DFT results

Q: What does SevenNet-l3i5 (machine-learned potential) give for Pt2Cd2SSe3 (R3m) (remark: without LO-TO splitting)?
A: The highest-frequency Γ mode without LO–TO splitting is 208 cm^-1.

Q: What does HSE06 give for ScAgCuZn (F-43m)?
A: The incompressibility is 92 GPa.

Task: estimate the r²SCAN result for YScInN3 (Imm2) (-0.5% (001) biaxial strain).
Answer: unit cell dimension a 3.310 angstrom, b 4.704 angstrom, unit-cell edge length c 9.920 angstrom, ρ 6.250 g/cm^3, average nearest-neighbor distance 2.298 angstrom and smallest first-neighbour distance of yttrium 2.355 angstrom

Q: What does PBEsol give for K2SnHfTe2Se2 (P2/m)?
A: The vt (polycrystal) is 1.972 km s⁻¹ and the elastic Debye temperature θD is 208.2 K.

Q: What does r²SCAN give for MgIrCu2 (P4/mmm)?
A: The product of resistivity and electron mean free path in the ab plane is 8.883 10⁻¹⁶ Ω m² and the ρ0λ along c is 7.957 10⁻¹⁶ Ω m².

Task: estimate the r2SCAN+D3(BJ) result for ordered Sr0.25Ca0.75S (P4/mmm) (+0.75% axial strain in the [110] direction).
Answer: frequency of the lowest Γ-point optical mode (negative values denote imaginary frequencies) 75.22 cm^-1, one-third of the trace of the high-frequency dielectric tensor 4.527 and isotropically averaged refractive index n(λ → ∞) 2.128

Task: estimate the HSE06 result for PbLaS2F (P4/nmm) (cell parameters taken from BaLaS2F).
Answer: average nearest-neighbor distance 2.691 angstrom and average distance from the Pb site to its 4 nearest neighbors 2.584 angstrom

Task: estimate the r2SCAN+D3(BJ)-ATM result for Sr3VPO8 (R3m) (at 2.5 GPa).
Answer: volume per atom 13.0 Å³/atom

Task: estimate the optB88-vdW result for Ag10InSn (C2/m) (remark: doubtful: it includes the strain energy of another functional's geometry).
Answer: formation enthalpy 0.00 eV/atom

Task: estimate the PBEsol result for CsKAl2Pb2 (P4mm).
Answer: Hill shear modulus 8.52 GPa, VRH-averaged elastic modulus E 21.49 GPa, elastic modulus C11 37.85 GPa, elastic modulus C12 15.91 GPa, elastic modulus C13 9.14 GPa and elastic modulus C33 13.43 GPa

Q: What does PBEsol give for Zn3Y2Mn (P4/mmm)?
A: The calculated E_gap is 0.00 eV.

Task: estimate the rev-vdW-DF2 result for Ti4SiCN2 (Pmm2) (remark: doubtful: it includes the strain energy of another functional's geometry).
Answer: formation enthalpy -0.90 eV/atom

Task: estimate the optPBE-vdW result for Sc2SbS (P-6m2).
Answer: formation enthalpy -1.40 eV/atom

Task: estimate the MVS result for MgSnSeO6 (P312) (remark: doubtful).
Answer: hole effective mass (harmonic mean over directions) 3.730 m_0

Q: What does optB88-vdW give for ordered In2Se0.5S2.5 (Cm) (remark: doubtful: it includes the strain energy of another functional's geometry)?
A: The enthalpy of mixing ΔH_mix from the Cm end members In2S3 and In2Se3 is 3.086 meV per atom.

Q: What does PBEsol give for Ag2MgGeTe4 (I-42m) (cell parameters taken from K2MgGeTe4) (remark: without LO-TO splitting)?
A: The highest-frequency Γ mode without LO–TO splitting is 229 cm^-1.

Q: What does SCAN+rVV10 give for ScZn3InO6 (R3m)?
A: The calculated Eg (direct) is 1.728 eV.

Task: estimate the PBEsol result for ordered CdTe0.75S0.25 (P-43m).
Answer: formation enthalpy -0.42 eV/atom

Q: What does HSE06 give for Ir2CuAl (Fm-3m)?
A: The formation enthalpy is -0.46 eV/atom.

Task: estimate the r²SCAN result for Ti4Pt4Ge3Si (Pmm2) (remark: doubtful).
Answer: CBM effective mass 0.58 m_0

Q: What does TASK give for B3N2As (I-4m2) (-3.6% axial strain in the [001] direction)?
A: The calculated Eg (direct) is 1.771 eV.

Task: estimate the BLYP result for Co2HfSi2 (I4/mmm) (+1.5% (100) biaxial strain).
Answer: volume per atom 14.1 Å³/atom

Task: estimate the GW (G0W0@r2SCAN) result for Rb4SeTe (P4/mmm).
Answer: calculated E_gap 3.45 eV

Q: What does r²SCAN give for Mg3Au4Al (P4/mmm)?
A: The basal-plane ρe-ph at 300 K is 8.486 μΩ·cm, the phonon-limited resistivity along the c axis at 300 K is 10.88 μΩ·cm, the electron-phonon interaction constant lambda is 0.542 and the average distance an electron travels between collisions at 300 K is 11.58 nm.

Task: estimate the MS0 result for RbKLiBi (P21/m).
Answer: calculated E_gap 0.74 eV

Q: What does LDA give for LuScGe2O7 (C2) (cell parameters taken from LaScGe2O7)?
A: The calculated E_gap is 3.60 eV.

Task: estimate the r²SCAN result for ScGa2AlN4 (P3m1) (-4.5% (0001) biaxial strain).
Answer: calculated E_gap 2.62 eV

Q: What does PBEsol+DMFT give for BaVO2 (R-3m) (remark: not the ground state)?
A: The maximum long-time d-shell magnetic moment in the paramagnetic phase is 2.906 μ_B and the largest instantaneous d-shell moment m_inst is 2.994 μ_B.

Task: estimate the r²SCAN result for Ga2AlAs3 (I-4m2) (P = 0.5 GPa).
Answer: unit cell dimension a 4.005 angstrom, unit-cell edge length c 16.94 angstrom, ρ 4.781 g/cm^3, average nearest-neighbor distance 2.448 angstrom, smallest first-neighbour distance of gallium 2.449 angstrom and first-shell Ga bond distance (max.) 2.453 angstrom

Q: What does r2SCAN+rVV10 give for mercuric cyanamide (P21/c) (-1.2% axial strain in the [001] direction)?
A: The unit cell dimension a is 5.480 angstrom, the b is 7.010 angstrom, the unit-cell edge length c is 6.642 angstrom, the ρ is 6.694 g/cm^3, the average nearest-neighbor distance is 1.435 angstrom and the smallest first-neighbour distance of nitrogen is 1.187 angstrom.
In the lab, HgCN2 (P21/c) shows a = 5.552 Å (diffraction by Liu et al., on the paper's own axes).

Task: estimate the SG4 result for Hf2WAl3 (R-3m) (+3% axial strain in the [0001] direction).
Answer: average DOS within approximately ±0.2 eV of the Fermi level 0.646 states/eV per atom, strain-induced change in total energy 10.56 meV per atom and uniaxial stress σ (positive in tension) 6.641 GPa

Q: What does r²SCAN give for FeRhF6 (R-3)?
A: The frequency of the lowest Γ-point optical mode (negative values denote imaginary frequencies) is 151.0 cm^-1.